Crystal & Space group & System & Method & Remark & Volume [Å³ per atom] & experiment \\
\hline
trigonal Cu$_{2}$InAlO$_{4}$ & No. 164 & +1.2% uniaxial strain along [1-100] & DFT (r2SCAN) & - & 11.8 & - \\
tetragonal InScAl$_{2}$N$_{4}$ & No. 111 & - & PW91 & - & 12.8 & - \\
BiSbTe3 & Cc & at 1 GPa & SevenNet-0 (machine-learned potential) & doubtful: it relaxed to a cell whose proportions differ from the given one's by over 8% & 34.2 & - \\
TaNbCN & P3m1 & - & revPBE & - & 13.9 & - \\
tetragonal Li$_{2}$SrNb$_{2}$O$_{7}$ & No. 139 & - & MACE-MPA-0 (machine-learned potential) & - & 12.4 & volume 11.76 Å³/atom (diffraction) \\
monoclinic Cu$_{6}$SeS$_{5}$ & No. 8 & -0.8% biaxial strain in the (010) plane & PET-OMat-S (machine-learned potential) & - & 17.3 & - \\
triclinic Na$_{4}$CuPdF$_{8}$ & No. 2 & - & MACE-MPA-0 (machine-learned potential) & - & 13.8 & - \\
open-framework Si (Si24) & - & - & GFN1-xTB (tight binding) & - & 23.7 & Si (Fd-3m): volume 20.02 Å³/atom (diffraction) \\
brookite TiO2 & Pbca & -0.5% uniaxial strain along [010] & GFN1-xTB (tight binding) & - & 9.6 & unstrained TiO2 (Pbca): volume 10.72 Å³/atom (diffraction) \\
hexagonal Cu$_{2}$ScAlO$_{4}$ & No. 187 & +3% biaxial strain in the (11-20) plane & MACE-MPA-0 (machine-learned potential) & - & 12.2 & - \\
cubic CuO$_{2}$ & No. 227 & - & WC & doubtful: the run may have ended in a false, metastable or unconverged electronic or spin state & 11.0 & CuO2 (Fmmm): volume 18.93 Å³/atom (diffraction) \\
monoclinic Sn$_{2}$Si$_{3}$C$_{4}$Ge & No. 8 & - & DFT-PBEsol & doubtful: it relaxed to a cell whose proportions differ from the given one's by over 8% & 14.3 & - \\